compound; symmetry; case; method; volume [Å^3/atom]; experimental value
SrCd2PbTeSe3; Pm, no. 6; -; vdW-DF3-opt1; 31.2; -
Al5P3AsSb; R3m, no. 160; -; HISS; 22.4; -
Ca2LaY; P4mm; -; HSE06 hybrid DFT; 39.9; -
Zn3CdSb4P4; P1; -; GGA-PBEsol; 23.0; -
TiNbO4; I-4m2, no. 119; +2% uniaxial strain along [001]; GGA-PBEsol; 12.2; -
Ru2W3CN4; P3m1; -; GGA-PBEsol; 10.2; -
FeBiTe; P21/c, no. 14; -; GGA-PBEsol; 21.1; -
InGaAl2P4; R3m, no. 160; -; PET-MAD-S 1.6 (machine-learned potential); 21.7; -
AgAlIn2; Amm2; -; r2SCAN+SOC; 21.9; -
Ag8CuNi; Cmmm; +1.5% biaxial strain in the (001) plane; HSE06 hybrid DFT; 16.5; -
L12 CrNi3; -; -1% uniaxial strain along [001]; r2SCAN meta-GGA; 11.0; -
Sr3Bi2; P-3m1, no. 164; -; HSE06 hybrid DFT; 40.8; -
Ti4IrAg; P4/mmm, no. 123; at 2 GPa; GGA-PBEsol; 15.7; -
PS; C2/c, no. 15; at 3 GPa; DFT-LDA; 18.4; PS (C2/c) at ambient pressure: volume 23.57 Å³/atom (diffraction)
Nb2S; P4/nmm; -; optB88-vdW; 17.6; -
Cd5SSeTe3; Cm; -; SevenNet-0 (machine-learned potential); 32.8; -
AgAuS; P21/m, no. 11; -1% biaxial strain in the (100) plane; r2SCAN+rVV10; 21.9; -
N2O; Pnma, no. 62; at 2 GPa; PET-OMAD-S+D3(BJ) (machine-learned potential); 12.5; -
HfTiTaSn; P4mm, no. 99; -; DFT-LDA; 18.4; -
wurtzite BeS; -; -; rVV10; 14.6; -
CuRh2Al; Fm-3m, no. 225; -; PET-OMat-S (machine-learned potential); 13.3; -
Al4GeHfO10; Amm2, no. 38; at 2.5 GPa; r2SCAN meta-GGA; 10.3; -
TiFe3Al2; P4/mmm, no. 123; -; GGA-PBEsol; 11.8; -
NbV2B6; P6/mmm, no. 191; -; GGA-PBEsol; 8.2; -
NaAgSe; F-43m, no. 216; -; PET-OMAD-S+D3(BJ) (machine-learned potential); 21.0; -
GeSi5C2; Amm2, no. 38; -; DFT-LDA; 14.8; -
InGa5P4As2; P3m1; -; r2SCAN meta-GGA; 21.9; -
PdPtBr6; R-3, no. 148; -; r2SCAN+rVV10+SOC; 24.9; -
Ga4AlInAs2Sb4; C2, no. 5; -; HISS; 27.3; -
Cd3Mg2S4Se; R3m; -; GGA-PBEsol; 24.5; -
Fr2CuAgTiSe4; C222, no. 21; -; PET-MAD-S 1.6+D3(BJ) (machine-learned potential); 29.7; -
MgZnO2; P-4m2, no. 115; at 3 GPa; GGA-PBEsol; 11.6; -